compound	space group	system	measured	functional	calculated band gap [eV]
C4Cl6	#12	-	-	TASK	5.05
FeSiAl	#107	-	-	r2SCAN meta-GGA	0.00
Ca3WO6	Fm-3m	at 3 GPa	Ca3WO6 (P21/c) at ambient pressure: band gap 3.6 eV (powder, diffuse reflectance)	HSE03	3.96
Cd2PbRb2Se4	#12	at 4 GPa	-	HSE06 hybrid DFT	1.95
Li3In	I4/mmm	on the lattice of Pd3In	-	r2SCAN meta-GGA	0.00
Ga2Sn5ZrO2	#38	-	-	r2SCAN meta-GGA	0.00
RbKCdO2	I4mm	+3% biaxial strain in the (001) plane	-	revTPSS	1.79
Y2MnS4	Fd-3m	+3% uniaxial strain along [001], other dimensions held	-	HSE06 hybrid DFT	2.03